Simulation summary

r²SCAN predicts that CuGaW2O6 [R3, No. 146] ((0001) biaxial strain, ε = -0.8%) has an out-of-plane strain normal to (0001) of 0.708 %.
HSE06 predicts that MgCdTe2 [P-4m2] (+2.4% biaxial strain in the (001) plane, other dimensions held) has a calculated band gap of 2.10 eV.
TASK predicts that ordered Mg0.5Hg0.5S [Cm, No. 8] has an average electron effective mass of 0.23 m₀.
GGA-PBEsol gives Rb2SnTeO6 [R3, No. 146] an average electron effective mass of 0.45 m₀.
r²SCAN gives Cd2PCl2 [C2/m, No. 12] a mean atomic volume of 24.4 Å^3/atom. As measured, Cd2PCl2 (P21/c) has a volume of 23.90 Å³/atom (diffraction).
rSCAN predicts that CoAl4 [I4/mmm, No. 139] has an average DOS within approximately ±0.2 eV of the Fermi level of 0.393 states/eV per atom.
PBEsol+DMFT predicts that Fe6SiGe2 [P-62m, No. 189] has a largest paramagnetic-state d-shell local moment at long times of 1.688 Bohr magnetons, a largest unscreened (instantaneous) d-shell local moment of 2.238 Bohr magnetons and a quasiparticle mass enhancement of 3.487.
rev-vdW-DF2 gives BaO [P63/mmc] a calculated band gap of 2.21 eV. Experiment gives BaO (NaCl structure, Fm-3m) a band gap of 3.98 eV (2 K, direct, at X).
HSE06 predicts that ordered Hf0.5Ti0.5IrAgGa [P-4m2, No. 115] (fixed HfTiIr2Cu2Ga2 cell) has a calculated band gap of 0.00 eV.
N12 gives vacancy-ordered double perovskite Cs2ZrBr6 (remark: without LO-TO splitting) a maximum zone-center phonon frequency (no LO-TO splitting) of 217 cm^-1.
r²SCAN predicts that Hf4N [Cmmm] (on the lattice of Ti4N) has an average DOS within approximately ±0.2 eV of the Fermi level of 0.432 states/eV per atom, a Drude plasma energy ħω_p averaged over directions of 3.705 eV and a directionally averaged resistivity–mean free path product of 17.61 10⁻¹⁶ Ω m².
HISS predicts that Fe6Al3VSi2 [Cmmm, No. 65] (+0.8% strain applied along the [001] axis) has a calculated band gap of 0.00 eV.
HSE06 predicts that Hf2Mo [I4/mmm, No. 139] (fixed Nb2Mo cell) has a calculated band gap of 0.00 eV.
rVV10 predicts that Sn2PbGeSe2Te2 [Pm, No. 6] ((001) biaxial strain, ε = +0.8%) has an elastic strain energy of 0.852 meV atom⁻¹ and an average in-plane stress (σxx + σyy)/2 (tensile > 0) of 0.535 GPa.
GGA-PBEsol gives TaAu5 [C2/m] an enthalpy of formation of -0.01 eV/atom.
r²SCAN gives L10 NiFe [P4/mmm, No. 123] (+1.5% strain applied along the [100] axis) a net spin moment of 1.78 Bohr magnetons per atom. As measured, unstrained Fe0.5Ni0.5 (alloy, Fm-3m) has a saturation moment per atom of 1.65 μB (magnetisation).
r²SCAN gives Y2AsTe [R3m] an intrinsic resistivity at 300 K of 47.8 μΩ·cm.
r2SCAN+D3(BJ)-ATM predicts that PtN2 [Pa-3, No. 205] ((001) biaxial strain, ε = +2.4%) (remark: without LO-TO splitting) has a maximum zone-center phonon frequency (no LO-TO splitting) of 874 cm^-1. Experiment gives unstrained PtN2 (Pa-3) a highest zone-centre phonon of 892 cm⁻¹ (Raman).
LDA predicts that GaAl6BN8 [P-4m2, No. 115] ((001) biaxial strain, ε = +2%) has a calculated band gap of 2.90 eV.
r²SCAN predicts that ordered TiSi0.75Ge0.25 [C2/m, No. 12] has a unit-cell edge length a of 11.22 Å, a cell parameter along the b axis of 7.603 Å, a unit cell dimension c of 2.811 Å, a density of 4.889 g cm⁻³, an average distance from each atom to its closest neighbor of 2.611 Å and an interaxial angle β in the conventional cell of 99.16 degrees.
HISS gives ordered W0.5Mo0.5Al5 [P312, No. 149] a calculated band gap of 0.00 eV.
r²SCAN predicts that GaBiO4 [Cmmm, No. 65] (shear strain of +4.5% between the [100] and [001] directions) (remark: without LO-TO splitting) has a maximum zone-center phonon frequency (no LO-TO splitting) of 708 cm^-1.
GFN1-xTB (tight binding) gives Si3C [P3m1] (at 15 GPa) a mean atomic volume of 14.6 Å^3/atom.
r2SCAN+rVV10 predicts that GaPGeS [P3m1, No. 156] has a mean atomic volume of 22.0 Å^3/atom.
HSE06 gives ordered Mg0.4Zn0.6S0.8Te0.2 [R3m, No. 160] a lowest q = 0 optical phonon frequency ν_opt (minus sign if imaginary) of 30.89 cm^-1.
r²SCAN gives Li2RaGeSe4 [I-42m] (+0.8% biaxial strain in the (001) plane) an elastic strain energy of 0.692 meV atom⁻¹ and an average in-plane stress (σxx + σyy)/2 (tensile > 0) of 0.513 GPa.
optPBE-vdW gives ordered AgInSe0.5Te1.5 [C2, No. 5] a mean atomic volume of 33.9 Å^3/atom.
HSE06 predicts that hexagonal VB2 has an average DOS within approximately ±0.4 eV of the Fermi level of 0.295 states/eV per atom.
HSE06 predicts that CaS2 [Immm, No. 71] has a density of 2.452 g cm⁻³, an average distance from each atom to its closest neighbor of 2.369 Å, a unit-cell edge length a of 5.071 Å, a cell parameter along the b axis of 5.093 Å, a unit cell dimension c of 5.465 Å and an average Ca-site bond length (8 nearest neighbors) of 2.936 Å.
r2SCAN+rVV10 gives SnGeO2 [P4/nmm] (-1% uniaxial strain along [100]) an elastic strain energy of 0.064 meV atom⁻¹ and a uniaxial tensile stress (negative in compression) of -0.133 GPa.
LDA gives Zn6SeTe5 [R3, No. 146] a calculated band gap of 1.09 eV.
GGA-PBEsol gives ordered MgSe0.5Te0.5 [P3m1, No. 156] (at 1.5 GPa) a lowest q = 0 optical phonon frequency ν_opt (minus sign if imaginary) of 42.14 cm^-1, an average lattice thermal conductivity at room temperature of 5.931 W/(m K), a basal-plane (⊥ c) lattice thermal conductivity at room temperature of 6.183 W/(m K), a c-axis lattice thermal conductivity at room temperature of 5.425 W/(m K) and an average lattice thermal conductivity of the isotopically pure crystal at room temperature of 6.124 W/(m K).